Simulation summary

monoclinic Y4H11F in Cm; N12-SX; calculated smallest direct gap 2.468 eV
cubic SnIrHfLi in F-43m; HSE06; calculated smallest direct gap 2.941 eV; hole mass (harmonic mean over directions) 0.579 m_e; shear modulus (Hill average) 89.39 GPa; Young's modulus (Hill average) 226.5 GPa; elastic constant C11 240.5 GPa; elastic constant C12 122.5 GPa
monoclinic Pb6S2SeTe3 in C2/m; LAK; calculated smallest direct gap 1.306 eV
orthorhombic ZnSiSbAs in I2_12_12_1; r2SCAN0; calculated smallest direct gap 1.858 eV
cubic SnMgF6 in Fm-3m; revPBE0; calculated smallest direct gap 8.366 eV
orthorhombic La2BaO4 in Cmcm, under uniaxial strain of +1.5% in the [100] direction, other dimensions fixed; GW (G₀W₀@r2SCAN); calculated smallest direct gap 3.985 eV
Ge3Si3N8 in R3, +1.5% biaxial strain in the (0001) plane, other dimensions held; evGW0@r2SCAN; calculated smallest direct gap 4.778 eV
monoclinic AlGaIn4Sb6 in Cm; r²SCAN; calculated smallest direct gap 0.227 eV
TaVP2O10 in P4mm; HSE06; calculated smallest direct gap 3.232 eV; median energy of the optical transitions 9.578 eV
orthorhombic CClF3 in Cmc2_1, under 1.5 GPa pressure; DD-r2SCANH; calculated smallest direct gap 12.12 eV
monoclinic Ba2GeO2S2 in P2_1/m; evGW0@r2SCAN; calculated smallest direct gap 4.874 eV
SnGeSeTe in R3m, +2% biaxial strain in the (10-10) plane, other dimensions held; mBEEF; calculated smallest direct gap 0.561 eV
monoclinic W2BiNaS8 in C2/m; mTASK; calculated smallest direct gap 0.988 eV
Sn4Ge4SeSTe6 in Pm, +1% biaxial strain in the (001) plane; HSE06; calculated smallest direct gap 0.671 eV; energy relative to the unstrained cell 1.313 meV/atom; mean in-plane stress, positive in tension 0.755 GPa
SiO2 in P21/c; HSE06; calculated smallest direct gap 7.472 eV; vs measured: SiO2 (P42/mnm): optical gap = 8.75 eV (single crystal, 290 K, optical absorption threshold)
tetragonal TaZrScO6 in P4_2nm, under 5 GPa pressure; HSE06; calculated smallest direct gap 4.766 eV
trigonal UAs2O6 in P-3m1; DD-RSH-CAM; calculated smallest direct gap 3.246 eV
orthorhombic Pb2SnTeO4Br2 in Amm2, under biaxial strain of -1.2% in the (100) plane; r2SCANh; calculated smallest direct gap 2.527 eV
tetragonal CaC2 in I4/mmm, under 4 GPa pressure; HSE06; calculated smallest direct gap 3.463 eV
orthorhombic C14H8N2Se3 in Pca2_1, under 2 GPa pressure; HSE06+D3; calculated smallest direct gap 1.916 eV; hole mass (harmonic mean over directions) 3.571 m_e
tetragonal Rb3CsS2 in P-4m2; DD-r2SCANH; calculated smallest direct gap 4.075 eV
Cs2LiNF6 in Fm-3m; GW (G₀W₀@PBEsol); calculated smallest direct gap 5.313 eV
trigonal GeSi3 in P3m1; HSE06; calculated smallest direct gap 1.413 eV
alpha-CdUO4; DD-RSH-CAM; calculated smallest direct gap 4.821 eV
In5Ga3Te4Se4 in P3m1, at 6 GPa; B1WC; calculated smallest direct gap 0.847 eV
BaPbHgO2I2 in Cm; HSE06; calculated smallest direct gap 3.507 eV; hole mass (harmonic mean over directions) 1.267 m_e; shear modulus (Hill average) 11.49 GPa; Young's modulus (Hill average) 29.95 GPa; Poisson's ratio (Hill average) 0.303; longitudinal speed of sound in a polycrystal 2.418 km/s
monoclinic SnPbMg2S4 in P2/m; M06-SX; calculated smallest direct gap 1.806 eV
LiNbO3 in C2/m; HSE06; calculated smallest direct gap 4.561 eV; vs measured: LiNbO3 (R3c): smallest direct gap = 3.8 eV (single crystal, optical absorption)
orthorhombic ZrO2 in Pbcn; GGA-PBEsol; calculated smallest direct gap 4.321 eV; vs measured: ZrO2 (monoclinic, P21/c): smallest direct gap = 5.3 eV (electron energy loss spectroscopy)
HfTiO4 in Pm; HSE06; calculated smallest direct gap 4.288 eV; hole mass (harmonic mean over directions) 1.194 m_e; shear modulus (Hill average) 92.17 GPa; Young's modulus (Hill average) 244.0 GPa; Poisson's ratio (Hill average) 0.324; longitudinal speed of sound in a polycrystal 6.704 km/s
monoclinic AuAgS2 in C2/m, (010) in-plane biaxial strain of +2.25%, no out-of-plane cell relaxation; HSE06+D3(BJ) (remark: doubtful); calculated smallest direct gap 1.679 eV
monoclinic SnNaF2Br in P2_1/m, at the lattice parameters of NaSnF2Cl; r2SCANh; calculated smallest direct gap 4.310 eV